DFT results

At the PBEsol level, CdHgZnS₃ in Imm2, No. 44 shows a transverse sound velocity vt of the polycrystalline aggregate of 1.904 km s⁻¹ and a Debye temperature from elastic constants of 224.2 K. According to PBEsol, Zr2CoCu in Pm has a transverse sound velocity vt of the polycrystalline aggregate of 1.884 km s⁻¹ and a Debye temperature from elastic constants of 250.5 K. At the r2SCAN level, GaAlN2 in Pmn21 shows a transverse sound velocity vt of the polycrystalline aggregate of 5.085 km s⁻¹ and a Debye temperature from elastic constants of 758.4 K. At the LDA level, Mg₄SSe₂Te in Amm2, No. 38 shows a transverse sound velocity vt of the polycrystalline aggregate of 2.147 km s⁻¹ and a Debye temperature from elastic constants of 242.5 K. According to PBE, GaSc2AlN4 in P2/m has a transverse sound velocity vt of the polycrystalline aggregate of 4.951 km s⁻¹ and a Debye temperature from elastic constants of 752.4 K. At the PBEsol level, YLuO3 in P21/m shows a transverse sound velocity vt of the polycrystalline aggregate of 2.460 km s⁻¹ and a Debye temperature from elastic constants of 353.3 K. At the GFN1-xTB (tight binding) level, SnSi₅C₂Ge₄ in Cm, No. 8 shows a transverse sound velocity vt of the polycrystalline aggregate of 3.277 km s⁻¹ and a Debye temperature from elastic constants of 408.2 K. Experimentally, Mg2SnO4 (Fd-3m) has a transverse speed of sound of 3.91 km/s (spinel, polycrystal). According to PBE, normal spinel Mg2SnO4 in Fd-3m has a transverse sound velocity vt of the polycrystalline aggregate of 3.769 km s⁻¹ and a Debye temperature from elastic constants of 552.5 K. According to r2SCAN, K₂TaNbO₆ in P4/mmm, No. 123 has a transverse sound velocity vt of the polycrystalline aggregate of 4.726 km s⁻¹ and a Debye temperature from elastic constants of 667.2 K. In experiments on NbN (hexagonal epsilon-NbN, P63/mmc), the transverse speed of sound is 4.91 km/s (ceramic, 300 K, ultrasonic interferometry) and the Debye temperature is 738 K (ceramic, 300 K, from elastic constants, ultrasonic interferometry). At the rev-vdW-DF2 level, δ′-NbN shows a transverse sound velocity vt of the polycrystalline aggregate of 4.791 km s⁻¹ and a Debye temperature from elastic constants of 712.8 K. At the PET-MAD-S 1.6 (machine-learned potential) level, ZrMo₃N₄ in P6̄m2, No. 187 (P3m1 order with 6% unlike pairs) shows a transverse sound velocity vt of the polycrystalline aggregate of 4.370 km s⁻¹ and a Debye temperature from elastic constants of 658.7 K. At the SevenNet-l3i5 (machine-learned potential) level, CsAlSiO₄ in Pnc2, No. 30 shows a transverse sound velocity vt of the polycrystalline aggregate of 2.926 km s⁻¹ and a Debye temperature from elastic constants of 376.3 K. According to GFN1-xTB (tight binding), B₂NP in P3m1, No. 156 has a transverse sound velocity vt of the polycrystalline aggregate of 7.519 km s⁻¹ and a Debye temperature from elastic constants of 1187 K. At the LDA level, GeZrO₄ in Cmmm, No. 65 shows a transverse sound velocity vt of the polycrystalline aggregate of 4.432 km s⁻¹ and a Debye temperature from elastic constants of 665.8 K. Experiment gives SiC (3C, F-43m) a Debye temperature of 1200 K (300 K). Experiment gives SiC (phase not stated) a transverse speed of sound of 7.27 km/s. At the MEAM (force field) level, wurtzite SiC shows a transverse sound velocity vt of the polycrystalline aggregate of 6.724 km s⁻¹ and a Debye temperature from elastic constants of 1019 K. At the PBEsol level, HfSn2SiO8 in Cmm2 shows a transverse sound velocity vt of the polycrystalline aggregate of 3.940 km s⁻¹ and a Debye temperature from elastic constants of 586.7 K. At the PBEsol level, HfGe2SiO8 in Cmmm shows a transverse sound velocity vt of the polycrystalline aggregate of 4.424 km s⁻¹ and a Debye temperature from elastic constants of 685.4 K. At the LDA level, Al2AsSb in P3m1 shows a transverse sound velocity vt of the polycrystalline aggregate of 2.935 km s⁻¹ and a Debye temperature from elastic constants of 331.1 K. In experiments on GaP (F-43m), the transverse speed of sound is 3.75 km/s and the Debye temperature is 446 K (300 K). At the LDA level, hexagonal GaP shows a transverse sound velocity vt of the polycrystalline aggregate of 3.540 km s⁻¹ and a Debye temperature from elastic constants of 431.2 K. According to PBE, AlNbO₄ in Cmmm, No. 65 has a transverse sound velocity vt of the polycrystalline aggregate of 4.903 km s⁻¹ and a Debye temperature from elastic constants of 739.4 K. In the lab, CdTe (F-43m) shows a transverse speed of sound of 1.7 km/s (zincblende, 300 K) and a Debye temperature of 160 K (calorimetric, limit T to 0 K). At the PBE level, zinc-blende CdTe in F4̄3m, No. 216 shows a transverse sound velocity vt of the polycrystalline aggregate of 1.561 km s⁻¹ and a Debye temperature from elastic constants of 157.5 K. At the PBEsol level, K₂SbNbO₆ in Pm, No. 6 (remark: doubtful: it relaxed to a cell whose proportions differ from the given one's by over 8%) shows a transverse sound velocity vt of the polycrystalline aggregate of 4.452 km s⁻¹ and a Debye temperature from elastic constants of 629.7 K. At the PBEsol level, Fe₆CoPt in P4/mmm, No. 123 shows a transverse sound velocity vt of the polycrystalline aggregate of 2.947 km s⁻¹ and a Debye temperature from elastic constants of 431.7 K. At the PBEsol level, HfGeO₄ in Cmmm, No. 65 shows a transverse sound velocity vt of the polycrystalline aggregate of 3.825 km s⁻¹ and a Debye temperature from elastic constants of 570.2 K.